Computed values

r²SCAN run on alpha-zinc diphosphide finished: volume = 20 Å³ per atom [observed: volume = 19.99 Å³/atom (diffraction)]
r²SCAN run on Bi2Al4Se7 (P-1), no spin finished: volume = 29 Å³ per atom
r²SCAN run on NVZr (P4/nmm, tetragonal), no spin finished: volume = 13 Å³ per atom
r2SCAN+rVV10 run on CdIn6Sn4Sr3 (Immm, orthorhombic) finished: volume = 29 Å³ per atom
r2SCAN+U run on F16HfMn24O32Si7 (Cm, monoclinic) finished: volume = 12 Å³ per atom
r²SCAN run on O4Pb3Sr (P-62c, hexagonal) finished: volume = 20 Å³ per atom
r²SCAN run on C3NTi4 (R-3m, rhombohedral) finished: volume = 10 Å³ per atom
r²SCAN run on La3O3Se (C2/m, monoclinic) finished: volume = 21 Å³ per atom
r²SCAN run on Ag2PbS3 (Cmc21, orthorhombic) finished: volume = 25 Å³ per atom
r²SCAN run on AlGaMg (I41/amd, tetragonal) finished: volume = 18 Å³ per atom
HSE06+D3 run on BeCdS2 (I-42d, tetragonal) finished: volume = 18 Å³ per atom
vdW-DF3-opt2 run on Sn2Te3 (R-3m) finished: volume = 31 Å³ per atom
r2SCAN+rVV10 run on triclinic nickel metavanadate finished: volume = 11 Å³ per atom [observed: volume = 10.88 Å³/atom (diffraction)]
r2SCAN+rVV10 run on CdMg2S3 (Cmc21, orthorhombic) finished: volume = 23 Å³ per atom
HSE06+D3 run on β-HgS (F-43m) finished: volume = 25 Å³ per atom [observed: volume = 25.05 Å³/atom (diffraction)]
r2SCANh run on Ca6O8Sn (Fm-3m, cubic) finished: volume = 14 Å³ per atom
r²SCAN run on theta-dinickel silicide finished: volume = 11 Å³ per atom [observed: volume = 10.51 Å³/atom (diffraction)]
r2SCAN+U run on O6Sn2Ti (P42/mnm, tetragonal) finished: volume = 12 Å³ per atom
r²SCAN run on NbTa6W3 (P21/m, monoclinic) finished: volume = 17 Å³ per atom
r²SCAN run on Pd4AlGe3 (Cm) finished: volume = 16 Å³ per atom
r²SCAN run on Ca2Pt2Sb (Immm) finished: volume = 22 Å³ per atom
r²SCAN run on Al16Ga7In8O48Ru (C2, monoclinic) finished: volume = 12 Å³ per atom
r²SCAN run on CoNi3O6 (R-3, rhombohedral) finished: volume = 9 Å³ per atom
r²SCAN run on DyPt2Ge2 (I4/mmm) finished: volume = 18 Å³ per atom